SCAN predicts that Ta2AlC MAX phase in #194 has a V/N of 14.1 Å3/atom. LAK gives the Co-Fe-Ga compound Co2FeGa in #225 a V/N of 12.1 Å3/atom. In the lab, it shows a volume of 11.80 Å³/atom (diffraction). r2SCAN0 gives Re2O7 (rhenium oxide) in #19 a V/N of 14.6 Å3/atom. In experiments on it, the volume is 14.38 Å³/atom (diffraction). B3LYP gives K2AgIn3Se6 (potassium silver indium selenide) in #15 a V/N of 32.8 Å3/atom. Measurements on K2AgIn3Se6 (C2/c) find a volume of 29.69 Å³/atom (293 K, diffraction). revPBE+D3 predicts that PbCu2O2 (lead copper oxide) in #15 has a V/N of 14.6 Å3/atom. In experiments on it, the volume is 15.08 Å³/atom (diffraction). revTPSS gives Co3S4 in Fd-3m a V/N of 14.5 Å3/atom. In the lab, it shows a volume of 14.91 Å³/atom (diffraction). PBE+D3 predicts that NiCr2O4 (nickel chromium oxide) in #227 (remark: D3 may have made this false) has a V/N of 10.2 Å3/atom. In experiments on it, the volume is 10.24 Å³/atom (302 K, diffraction). r2SCAN-L predicts that rock-salt AgCl in Fm-3m has a V/N of 21.6 Å3/atom. In the lab, it shows a volume of 21.33 Å³/atom (diffraction). HSE06+D3 gives CoP in Pnma a V/N of 10.6 Å3/atom. In the lab, it shows a volume of 11.66 Å³/atom (diffraction). DFT-PBEsol predicts that MnI2 (manganese iodide) in #164 has a V/N of 32.6 Å3/atom. PBE0 predicts that LiIO3 in P63 has a V/N of 13.6 Å3/atom. As measured, it has a volume of 13.44 Å³/atom (diffraction). RPBE gives BaZnP2O7 in P-1 a V/N of 15.2 Å3/atom. Measurements on BaZnP2O7 (P-1) find a volume of 13.01 Å³/atom (diffraction).